Calculated properties

Compound & Symmetry & System & experimental value & Theory & Remark & Result \\
\hline
AlTi2N MAX phase & - & -0.75% biaxial strain in the (11-20) plane & - & DFT (PBEsol) & - & N(E) within ~0.2 eV of E_F 0.456 states/eV per atom; total energy per atom referenced to zero strain 1.921 meV/atom; avg. in-plane stress (+ = tension) -2.815 GPa \\
RbAsH4 & C2 & - & - & DSH & - & theoretical band gap E_g 3.9 eV \\
Ru2Si3Ge & Pn-3m & - & - & MS-PBEl & - & N(E) within ~0.4 eV of E_F 0.642 states/eV per atom \\
In3VO6 & R3 & spins alternating (10-11) planes & - & r2SCAN meta-GGA & - & largest on-site spin moment 1.802 μB \\
SnPb3O & Pm-3m & - & - & HSE06 hybrid DFT & doubtful: it includes the strain energy of another functional's geometry & ΔE_f -0.2 eV/atom \\
InMgF5 & C2/c & - & - & r2SCAN meta-GGA & - & ΔE_f -3.2 eV/atom \\
In3PAsSb & Pm & -1.2% uniaxial strain along [100] & - & SCAN & doubtful & k (589 nm) 1.288 \\
NiAgCu6 & Pmm2 & +2% biaxial strain in the (010) plane & - & DFT-LDA & - & N(E) within ~0.2 eV of E_F 0.391 states/eV per atom \\
GaTl2Cs3O6 & C2/m & +1.5% biaxial strain in the (010) plane & - & r2SCAN meta-GGA & doubtful & directionally averaged hole effective mass (harmonic mean) 1.829 m0 \\
YGaIn4N6 & P3 & - & - & r2SCAN meta-GGA & - & electron band mass 0.14 m0 \\
hematite (Fe2O3) & - & - & saturation moment per atom = 0.002 μB (α (hematite), in a saturating field, along perpendicular to [111], weak ferromagnetic moment of canted antiferromagnet) & vdW-DF-cx & - & net spin moment 1.5 μB/atom \\
AgCd2GaTe4 & Pm & - & - & HSE06 hybrid DFT & doubtful: it includes the strain energy of another functional's geometry & ΔE_f -0.4 eV/atom \\
IrAlO4 & I41md & - & - & HSE06 hybrid DFT & - & N(E) within ~0.4 eV of E_F 0.167 states/eV per atom \\
ZnNi4Sc & F-43m & +0.75% biaxial strain in the (001) plane & - & HISS & - & theoretical band gap E_g 0.0 eV \\
SnCdBe4S6 & P2/m & - & - & DFT (PBEsol) & - & atomic volume 15 Å3/atom \\
Mn3CuPtNi7 & Pmmm & - & - & r2SCAN meta-GGA & - & N(E) within ~0.4 eV of E_F 0.594 states/eV per atom; spin polarization near the Fermi level -29.71 %; largest on-site spin moment 3.697 μB \\
Na2TiN2 & P-3m1 & on the lattice of Cu2TiN2 & - & DFT (PBEsol) & - & Poisson's ratio ν_H in the Hill approximation 0.291; polycrystalline longitudinal elastic wave velocity v_l 6.855 km s⁻¹; polycrystalline transverse sound velocity 3.718 km s⁻¹; Θ_D (elastic) 575.3 K \\
Fe2ZnSi & P4/mmm & - & - & PBEsol+SOC & - & theoretical band gap E_g 0.0 eV \\
Sr2SH2 & P-3m1 & +6.75% shear strain between [1-100] and [0001] & - & WC & - & photon energy at which the absorption coefficient reaches 10 μm⁻¹ 3.120 eV; 589 nm reflectivity 15.48 %; n at 589 nm 2.297; k (589 nm) 0.000; n at 193 nm 1.992; k (193 nm) 1.487 \\
CdCu2GeTe4 & Ama2 & - & - & SevenNet-l3i5 (machine-learned potential) & without LO-TO splitting & top zone-centre optical mode 211 1/cm \\
AsS & F-43m & - & AsS (P21/c): volume = 24.96 Å³/atom (293 K, diffraction) & rev-vdW-DF2 & - & atomic volume 26 Å3/atom \\
In4HgSb4Se & R3m & - & - & r2SCAN meta-GGA & - & atomic volume 34 Å3/atom \\
WUN4 & P4/mmm & +0.5% biaxial strain in the (001) plane & - & WC & - & N(E) within ~0.2 eV of E_F 0.390 states/eV per atom \\
NaNCO & R3m & at 8 GPa & - & DFT (PBEsol) & without LO-TO splitting & top zone-centre optical mode 2350 1/cm \\
CdBaNaSb & P4/nmm & - & - & DFT (PBEsol) & - & B_0 25 GPa \\
Hg2CdMgSe4 & P-1 & - & - & DFT (PBEsol) & - & atomic volume 25 Å3/atom \\
Li2RaSiSe4 & I-42m & - & - & DFT (PBEsol) & - & directionally averaged hole effective mass (harmonic mean) 0.737 m0; VRH shear modulus G 17.64 GPa; Young's modulus (Voigt–Reuss–Hill average) 45.67 GPa; elastic stiffness c11 63.44 GPa; elastic stiffness c12 31.74 GPa \\
Ga4ZnPd3Sr2 & P-4m2 & on the lattice of Sr2Au3ZnGa4 & - & PET-OMat-S (machine-learned potential) & - & VRH shear modulus G 9.40 GPa; Young's modulus (Voigt–Reuss–Hill average) 26.57 GPa; elastic stiffness c11 78.26 GPa; elastic stiffness c12 29.28 GPa; elastic stiffness c13 44.65 GPa; elastic stiffness c33 68.27 GPa \\
InB3N3P & Amm2 & - & - & r2SCAN meta-GGA & - & N(E) within ~0.2 eV of E_F 0.320 states/eV per atom \\
RhSrBaH5 & Imm2 & -1.2% uniaxial strain along [100] & - & MS2 & doubtful & directionally averaged hole effective mass (harmonic mean) 1.979 m0 \\
Zn4SSeTe2 & P-4m2 & - & - & DFT (PBEsol) & - & B_0 59 GPa \\
C6H8N8O8 & C2/m & at 6 GPa & - & vdW-DF3-opt2 & - & theoretical band gap E_g 0.8 eV \\